DFT results

Rb2GeSe3 in C2/m (-2.4% uniaxial strain along [001], other dimensions held) was studied in CHGNet 0.3.0 (machine-learned potential), where its E_strain equals 0.708 meV per atom and its uniaxial stress σ (positive in tension) equals -0.277 GPa.
Within GGA-PBE, tetragonal NbVO4 in I-4m2 is found to have a near-Fermi-level density of states (DOS, window half-width ≈ 0.2 eV) of 0.512 states/eV per atom, a spin polarisation near the Fermi level of 88.84 % and a maximum local spin moment of 1.711 Bohr magnetons.
hexagonal Co2Sm3B6 in P63/m was studied in GGA-PBE, where its unit-cell parameter a equals 8.459 Å and its unit-cell edge length c equals 5.135 Å.
Within LDA, a free-standing 2D crystal of VS2 is found to have a net magnetization of 0.25 μB/atom.
Within r²SCAN, hexagonal ZnTe in P63mc is found to have a V/N of 28.3 Å³/atom. As measured, ZnTe (P63mc) has a volume of 27.59 Å³/atom (diffraction).
orthorhombic Cr2NbSi6 in C222 (+1% (001) biaxial strain) was studied in PET-MAD-S 1.6 (machine-learned potential), where its E_strain equals 2.833 meV per atom and its half-trace of the in-plane stress tensor (compression negative) equals 3.533 GPa.
Within r2SCAN+rVV10, TaNbN2 in Pmmn (at 10 GPa) is found to have a V/N of 10.4 Å³/atom.
Within revPBE, tetragonal SnSi3 in P-4m2 (+0.75% uniaxial strain parallel to [110]) is found to have a lowest Γ-point phonon frequency excluding acoustic modes (imaginary reported as negative) of 101.5 1/cm.
cubic FeHfSe in F-43m (+2.4% uniaxial strain parallel to [111]) was studied in LDA (remark: doubtful: it includes the strain energy of another functional's geometry), where its E_strain equals 7.938 meV per atom.
orthorhombic AlMgB2C2 in Pmm2 was studied in LDA, where its near-Fermi-level density of states (DOS, window half-width ≈ 0.2 eV) equals 0.189 states/eV per atom.
A free-standing 2D crystal of SnZrSe4 was studied in r²SCAN, where its work function equals 6.04 eV.
Within GGA-PBE, Hg2Cd2S3Se in P3m1 (on the lattice of Hg2Zn2S3Se) is found to have a calculated direct gap Eg,dir of 0.153 eV.
Within GGA-PBE, TiO2 (anatase) is found to have a lowest Γ-point phonon frequency excluding acoustic modes (imaginary reported as negative) of 119.1 1/cm.
Within HSE03, trigonal AgRbCl2 in P-3m1 (lattice fixed to that of RbAgBr2) is found to have a calculated band gap of 3.66 eV.
Within r²SCAN, β′-ZnAg is found to have a V/N of 15.5 Å³/atom. Experiment gives it a volume of 15.72 Å³/atom (diffraction).
GaB3As4 in R3m was studied in PET-OMat-S (machine-learned potential), where its V/N equals 16.1 Å³/atom.